Computed values

[DFT-r2SCAN] NiWP6 (space group C2/m, monoclinic): average volume per atom = 16 A^3/atom
[DFT-r2SCAN] Ni8PdPt3Ir4O32 (space group Pmm2): average volume per atom = 10 A^3/atom
[DFT-r2SCAN] Pd2FeSc (space group I4/mmm, tetragonal): average volume per atom = 16 A^3/atom
[DFT-r2SCAN] Au2Ge5 (space group Pmma): average volume per atom = 22 A^3/atom
[DFT-PBEsol] InAuPdYb (space group F-43m, cubic): average volume per atom = 19 A^3/atom
[DFT-r2SCAN] Sn3Mg (space group P3m1, trigonal): average volume per atom = 33 A^3/atom
[DFT-r2SCAN] Sn5Pt8Th10 (space group I4/mcm, tetragonal): average volume per atom = 25 A^3/atom
[DFT-r2SCAN] zirconium(II) oxide (space group Pm-3m, cubic): average volume per atom = 14 A^3/atom; vs measured: ZrO (Fm-3m): volume 12.33 Å³/atom (diffraction)